First-principles data

Ga₃Sc₅ (C2/m), Ge substitutional on Ga (site 2 of 2), substituted fraction x = 1/12 by PBEsol -> a 7.974 Å, cell length b 13.83 Å, c-axis length 5.867 Å, ⟨dNN⟩ (dopant site, 9-fold coordination) 2.903 Å, per-atom volume change ΔV/V0 -0.238 %
FI₂KSn (P2₁/m), Te substitutional on I (5-fold site), substituted fraction x = 1/12 by r2SCAN+D3(BJ) -> a 8.294 Å, cell length b 4.467 Å, c-axis length 9.137 Å, ⟨dNN⟩ (dopant site, 2-fold coordination) 2.908 Å, per-atom volume change ΔV/V0 -0.311 %
ramsdellite-type titanium(IV) oxide, Mg substitutional on Ti, substituted fraction x = 1/8 by HSE06 -> a 9.609 Å, cell length b 2.973 Å, c-axis length 4.930 Å, ⟨dNN⟩ (dopant site, 6-fold coordination) 2.060 Å, per-atom volume change ΔV/V0 3.266 %
Al₅LaRh (P4/mmm), Ga substitutional on Al (3-fold site), substituted fraction x = 1/20 by r2SCAN -> a 4.362 Å, c-axis length 7.105 Å, ⟨dNN⟩ (dopant site, 3-fold coordination) 2.610 Å, per-atom volume change ΔV/V0 0.002 %
Pt₃S₃Se₅Ti (Cm) by r2SCAN+D3(BJ) -> a 23.08 Å, cell length b 3.605 Å, c-axis length 6.139 Å
MgO₆Pt₃ (Cmmm) by r2SCAN -> a 7.094 Å, cell length b 9.909 Å, c-axis length 3.187 Å
Ga₂O₈SbTa (Cmmm), Sn substitutional on Ga, substituted fraction x = 1/8 by r2SCAN -> a 6.467 Å, cell length b 6.619 Å, c-axis length 6.170 Å, ⟨dNN⟩ (dopant site, 6-fold coordination) 2.050 Å, per-atom volume change ΔV/V0 1.711 %
Br₂NbSe₂ (C2/m) by r2SCAN+D3(BJ) -> a 6.665 Å, cell length b 11.70 Å, c-axis length 7.111 Å; vs measured: a = 6.662, b = 11.677, c = 7.083 Å (293 K, X-ray diffraction, on the paper's own axes)
BaGa₄Pd₃ (P4/mmm), Zn substitutional on Ga, substituted fraction x = 1/16 by r2SCAN -> a 4.385 Å, c-axis length 8.299 Å, ⟨dNN⟩ (dopant site, 9-fold coordination) 2.818 Å, per-atom volume change ΔV/V0 -0.197 %
antiperovskite Sr3SnO (Pm-3m), S substituting for O, 1 in 7 by r2SCAN -> a 5.215 Å, ⟨dNN⟩ (dopant site, 6-fold coordination) 2.789 Å, per-atom volume change ΔV/V0 4.025 %
Hf6GeAs2 (P31m) by r2SCAN -> a 7.224 Å, c-axis length 3.815 Å
PdSiTi (Pnma), Zn substitutional on Pd, 25% Zn-doped by r2SCAN -> a 6.335 Å, cell length b 3.754 Å, c-axis length 7.401 Å, ⟨dNN⟩ (dopant site, 12-fold coordination) 2.751 Å, per-atom volume change ΔV/V0 -0.193 %